Calculated properties

Calculations on SrSc2SnO6 in R3 (at 4 GPa) with HSE yield a calculated band gap of 5.00 eV.
With PET-OMAD-S (machine-learned potential), we obtain for Ge5 Se5 Sn1 Te1 in P3m1, no. 156 (remark: without LO-TO splitting) a top optical phonon of 192 cm⁻¹.
With PET-OMat-S (machine-learned potential), we obtain for Ti2InB6 in R-3m a volume of 9.4 Å³ per atom.
With OFR2, we obtain for C1 Nb2 Sb1 in P63/mmc, no. 194 (at the lattice parameters of Hf2CSb) a density of states within about 0.2 eV of the Fermi level of 0.714 states/eV per atom.
Calculations on Cs1 N2 V1 in Fd-3m, no. 227 with GGA-PBEsol yield a volume of 17.7 Å³ per atom.
With r2SCAN+D4, we obtain for zinc-blende ZnS (uniaxial strain ε = -2% along [001]) an energy relative to the unstrained cell of 1.397 meV/atom and a uniaxial stress, positive in tension of -1.126 GPa.
Calculations on Ba1 P2 S8 Ti1 in P-3, no. 147 ((0001) biaxial strain, ε = +4.5%) with DD-RSH-CAM yield a calculated smallest direct gap of 1.942 eV.
Calculations on ordered CdPbS1.5Te0.5 in R3m, no. 160 with GGA-PBEsol yield an energy of formation of -0.37 eV per atom.
With r2SCAN+D4, we obtain for HgZn4Te5 in R3m (+1.5% uniaxial strain along [1-100]) an energy relative to the unstrained cell of 1.219 meV/atom and a uniaxial stress, positive in tension of 0.889 GPa.
Calculations on Al1 Ir1 Li2 O4 in P2/m, no. 10 ((100) biaxial strain, ε = +2%) with r²SCAN (remark: without LO-TO splitting) yield a top optical phonon of 606 cm⁻¹.
Calculations on Co1 Pt1 in Pmma, no. 51 with PET-OMat-S (machine-learned potential) (remark: not the ground state) yield an elastic Debye temperature of 298.5 K.
With DSH, we obtain for ordered GaMo0.5W0.5O4F in P-4m2, no. 115 (uniaxial strain ε = -0.8% along [100]) a calculated band gap of 6.72 eV.
Calculations on As3 Be1 Cd1 Sb1 Sn2 in Cm, no. 8 with PBEsol+D3 (remark: doubtful: it includes the strain energy of another functional's geometry) yield an energy of formation of -0.07 eV per atom.
With PET-MAD-S 1.6 (machine-learned potential), we obtain for TaN (tantalum(III) nitride) in Cmcm, no. 63 a volume of 10.7 Å³ per atom. When TaN (P6/mmm) is measured, the volume is 11.31 Å³/atom (diffraction).
Calculations on ordered Nb0.4Ta0.6 in C2/m, no. 12 with rVV10 yield a density of states within about 0.2 eV of the Fermi level of 1.422 states/eV per atom.
With PET-OMAD-S (machine-learned potential), we obtain for Hf1 N4 Ti2 V1 in I4/mmm, no. 139 (remark: not the ground state) a lowest optical phonon at the zone centre (negative if imaginary) of -95.34 cm⁻¹.